With PBE, we obtain for bcc iron a density of states within about 0.2 eV of the Fermi level of 0.935 states/eV per atom, a mean Fermi velocity of 4.203 10⁵ m/s, a spin polarisation near the Fermi level of 45.27 % and a largest spin moment on one atom of 2.141 μB. In the lab, it shows an ordered moment of 2.2 μB (for Fe, neutron scattering).